First-principles data

Calculations on the (010) surface of SrMg3SnN4 [Cm] (5.2 Å film) with HSE06 yield a calculated band gap of 0.46 eV.
Calculations on the (010) surface of MgLa2Co2 [Immm] (11.4 Å film) with HSE06 yield a calculated band gap of 0.00 eV.
With r²SCAN, we obtain for a (100) slab of tetragonal LaCuAlSi₂ [I4̄m2] (thickness t = 8.1 Å) a calculated band gap of 0.00 eV.
With TASK, we obtain for a (100) slab of tetragonal FePd₂Cu [I4/mmm] (thickness t = 3.9 Å) a calculated band gap of 0.00 eV.
Calculations on the (110) surface of Pt2PdCu3 [P4/mmm] (7.7 Å film) with r²SCAN yield a calculated band gap of 0.00 eV.
With HISS, we obtain for a (100) slab of tetragonal MgAg₂TiSe₄ [I4̄] (thickness t = 14.8 Å) a calculated band gap of 1.97 eV.
With rev-vdW-DF2, we obtain for orthorhombic Y₂ScTi₃Pt₃ [Amm2] a calculated band gap of 0.00 eV.
With HSE06, we obtain for a (101̄0) slab of GdPt₂In (~8 Å thick, outermost Gd replaced by Y) a calculated band gap of 0.00 eV.
With HSE06, we obtain for chalcopyrite CdSnP₂ a calculated band gap of 1.21 eV. Measurements on it find a band gap of 1.17 eV (chalcopyrite, direct, lowest interband transition A).
Calculations on a (112̄0) slab of rhombohedral Mg₂Cd₃STe₄ [R3m] (thickness t = 6.7 Å) with TM yield a calculated band gap of 2.04 eV.
With PBEsol+D3(BJ), we obtain for an isolated sheet of monoclinic GaAlSe₃ [C2/m] (2 monolayers) a calculated band gap of 1.51 eV.
Calculations on orthorhombic InAl₂AsSb₂ [Imm2] with HISS yield a calculated band gap of 1.83 eV.
Calculations on orthorhombic Nb₃AgHg [Fmm2] with PBEsol yield a calculated band gap of 0.00 eV.
With MGGAC, we obtain for a (110) slab of tetragonal Y₃Au₂Zn [P4/mmm] (thickness t = 7.5 Å) a calculated band gap of 0.00 eV.
With HISS, we obtain for ScZrAl [I4mm] a calculated band gap of 0.00 eV.
Calculations on rhombohedral AgZn₂Ga [R3m] with HSE06 yield a calculated band gap of 0.00 eV.
With SOGGA, we obtain for the (100) surface of ZrPd3 [I4/mmm] (4.0 Å film) a calculated band gap of 0.00 eV.
With HSE06, we obtain for a (10-10) film of Hf6Sn2Ge (about 13 Å thick (on the ordered crystal's own axes), with Zn for the outermost Sn) a calculated band gap of 0.00 eV.
Calculations on the (010) surface of BaCaO2 [Pnma] (3.7 Å film) with HSE06 yield a calculated band gap of 2.28 eV.
Calculations on the (101) surface of Ti2Ge [P4/nmm] (9.7 Å film) with HSEsol yield a calculated band gap of 0.00 eV.
Calculations on tetragonal RbMnSe₂ [I4̄m2] with HSE06 yield a calculated band gap of 0.00 eV.
With PBEsol, we obtain for a (100) slab of tetragonal U₂Ni₂Sn [P4/mbm] (thickness t = 13.3 Å) a calculated band gap of 0.00 eV. Measurements on bulk U2Ni2Sn (P4/mbm) find a band gap of 0 eV (a metal, no gap).
With HSE06, we obtain for tetragonal Sc₃AgIn₂ [P4/mmm] a calculated band gap of 0.00 eV.
With HSE06, we obtain for CoPtSe4 [P1] a calculated band gap of 0.00 eV.
With HSE06, we obtain for a (001) slab of HfZr₂Rh₃ (≈15-Å-thick layer, indices in the ordered crystal's lattice basis) a calculated band gap of 0.00 eV.
Calculations on α-Sr₂VO₄ [I4/mmm] with HSE06 yield a calculated band gap of 0.00 eV. When Sr2VO4 (I4/mmm) is measured, the band gap is 0.2 eV (film, optical conductivity).
Calculations on a (112̄0) slab of trigonal Pd₂In₃ [P3̄m1] (thickness t = 4.5 Å) with HSE06 yield a calculated band gap of 0.00 eV.
With HSEsol, we obtain for a (100) slab of MgYAl₄ (~9 Å slab cut parallel to the {11-20} planes of the hexagonal parent structure) a calculated band gap of 0.00 eV.
Calculations on a (001) slab of tetragonal Ti₈In [I4/mmm] (thickness t = 5.9 Å) with HISS yield a calculated band gap of 0.00 eV.
Calculations on tetragonal YLuCl₂F₄ [I4/mmm] with AM05 yield a calculated band gap of 5.54 eV.
With HSE06, we obtain for orthorhombic In₂SnMoO₈ [Cmmm] a calculated band gap of 2.24 eV.
With PBEsol, we obtain for orthorhombic Na₃Sr₂CaSb₂Bi [Amm2] a calculated band gap of 0.67 eV.